{"formula": "YZn2Al3", "sg": "#191", "xc": "PBEsol", "remark": "without LO-TO splitting", "maximum zone-center phonon frequency (no LO-TO splitting) [cm^-1]": 413}
{"formula": "HfZrRh2As2", "sg": "#115", "xc": "r2SCAN", "effective mass of electrons [m_0]": 0.52}
{"formula": "TaTiC", "sg": "#8", "case": "constrained to the TaVC lattice", "xc": "PBEsol+DMFT", "largest long-lived d-shell local moment in the paramagnetic state [Bohr magnetons]": 0.110, "largest unscreened (instantaneous) d-shell local moment [Bohr magnetons]": 1.564, "quasiparticle mass renormalization": 1.081}
{"formula": "In4Al2P3Sb3", "sg": "#156", "xc": "MACE-MPA-0 (machine-learned potential)", "mean atomic volume [Å³/atom]": 29}
{"formula": "In2PdNi", "sg": "#123", "case": "sheared by +2.25% between the [001] and [100] axes", "xc": "PBEsol", "lowest optical-branch frequency at the BZ center (negative for an imaginary mode) [cm^-1]": 46.22}
{"formula": "Lu2PbI2", "sg": "#166", "case": "-0.75% equibiaxial strain in (0001)", "xc": "BEEF-vdW", "E_strain [meV atom⁻¹]": 0.977, "average in-plane stress (σxx + σyy)/2 (tensile > 0) [GPa]": -0.449}
{"formula": "D019 WCo3", "sg": "P63/mmc", "case": "-3% uniaxial strain along [0001]", "xc": "r2SCAN", "density of electronic states g(E) within roughly 0.2 eV on either side of the Fermi level [states/eV per atom]": 0.598, "DOS spin polarization near EF [%]": 3.23, "largest atomic spin magnetic moment [Bohr magnetons]": 0.515, "E_strain [meV atom⁻¹]": 11.79, "σ (uniaxial, tension positive) [GPa]": -11.23}
{"formula": "HfMoGe", "sg": "Pnma", "xc": "r2SCAN", "density of electronic states g(E) within roughly 0.4 eV on either side of the Fermi level [states/eV per atom]": 0.416}
{"formula": "MgZnY4O8", "sg": "#216", "xc": "MACE-MPA-0 (machine-learned potential)", "polycrystalline shear modulus in the Voigt-Reuss-Hill approximation [GPa]": 60.57, "VRH Young's modulus [GPa]": 156.7, "frequency of the highest optical mode at Γ in the computed cell [cm^-1]": 540.0, "E_mix (ref. ZnY2O4 and MgY2O4, both Fd-3m) [meV atom⁻¹]": -1.421, "Poisson's ratio (Voigt–Reuss–Hill average)": 0.294, "aggregate compressional wave velocity VP [km s⁻¹]": 6.689}
{"formula": "TaWC", "sg": "#8", "xc": "PBEsol", "electron-phonon mass enhancement parameter λ": 0.433, "electron mean free path (EMFP) at 300 K [nm]": 4.872}
{"formula": "Pb2In2STe4", "sg": "#160", "case": "constrained to the Pb2Bi2STe4 lattice", "xc": "rVV10", "density of electronic states g(E) within roughly 0.2 eV on either side of the Fermi level [states/eV per atom]": 0.321}
{"formula": "BaLaMnO4", "sg": "#107", "xc": "PBEsol", "mean atomic volume [Å³/atom]": 14}
{"formula": "Ag2AsS3", "sg": "#44", "case": "-4.5% equibiaxial strain in (100)", "xc": "PET-OMat-S (machine-learned potential)", "remark": "without LO-TO splitting", "maximum zone-center phonon frequency (no LO-TO splitting) [cm^-1]": 359}
{"formula": "CaPtNiSi2", "sg": "#119", "xc": "PET-OMat-S (machine-learned potential)", "lowest optical-branch frequency at the BZ center (negative for an imaginary mode) [cm^-1]": 115.8}
{"formula": "Cu2HgGeS2Te2", "sg": "#42", "case": "-0.8% equibiaxial strain in (010)", "xc": "PET-OMat-S (machine-learned potential)", "E_strain [meV atom⁻¹]": 1.049, "average in-plane stress (σxx + σyy)/2 (tensile > 0) [GPa]": -0.809}
{"formula": "C6Br4O6Ru2", "sg": "C2/m", "case": "at 2 GPa", "xc": "LDA", "theoretical min. direct gap [eV]": 2.012}
{"formula": "Sc2InAlN4", "sg": "#160", "case": "+0.75% equibiaxial strain in (0001)", "xc": "HSE06", "theoretical electronic band gap [eV]": 2.1}
{"formula": "NaLi2AuI4", "sg": "#121", "xc": "mBEEF", "theoretical min. direct gap [eV]": 2.968}
{"formula": "Cu4Si", "sg": "#87", "xc": "r2SCAN", "mean atomic volume [Å³/atom]": 12}
{"formula": "Ta2Co", "sg": "#140", "xc": "BEEF-vdW", "mean atomic volume [Å³/atom]": 16, "observed": "volume 15.49 Å³/atom (diffraction)"}
{"formula": "La2GaSi2Ge", "sg": "#187", "xc": "HSE06", "remark": "doubtful: it includes the strain energy of another functional's geometry", "enthalpy of formation [eV atom⁻¹]": -0.7}
{"formula": "Sn2HfS2Se4", "sg": "#156", "xc": "optB88-vdW", "remark": "without LO-TO splitting", "maximum zone-center phonon frequency (no LO-TO splitting) [cm^-1]": 303}
{"formula": "HfRhPtZn", "sg": "#119", "xc": "r2SCAN+SOC", "enthalpy of formation [eV atom⁻¹]": -0.9}
{"formula": "WFe3Si2", "sg": "#123", "case": "+1.5% uniaxial strain parallel to [100]", "xc": "SevenNet-0 (machine-learned potential)", "mean atomic volume [Å³/atom]": 12}
{"formula": "NaCl-type BaO", "case": "+1.6% uniaxial strain parallel to [001]", "xc": "DSH", "theoretical electronic band gap [eV]": 4.6, "observed": "unstrained BaO (Fm-3m): band gap 4.2 eV (single crystal)"}
{"formula": "BeAg2SiTe4", "sg": "#82", "xc": "revPBE0", "theoretical electronic band gap [eV]": 2.4}
{"formula": "MgCN2", "sg": "R-3m", "case": "+1.5% biaxial strain in the (0001) plane", "xc": "HSE06", "mean atomic volume [Å³/atom]": 11}
{"formula": "Na2H2Cl3F", "sg": "#6", "xc": "r2SCAN", "static dielectric constant ε0": 9}
{"formula": "Ba2V2Se2OF2", "sg": "#139", "case": "ε = +1.5% along [100], all other strain components zero", "xc": "SevenNet-0 (machine-learned potential)", "remark": "not the ground state", "lowest optical-branch frequency at the BZ center (negative for an imaginary mode) [cm^-1]": -177.6}
{"formula": "Nb2V2CN3", "sg": "#156", "xc": "optPBE-vdW", "remark": "doubtful: it includes the strain energy of another functional's geometry", "enthalpy of formation [eV atom⁻¹]": -0.9}
{"formula": "BeZn3SeTe3", "sg": "#160", "xc": "PBEsol", "mean atomic volume [Å³/atom]": 25}
{"formula": "Ba3SSe2", "sg": "#164", "xc": "M06-HF", "theoretical min. direct gap [eV]": 7.845}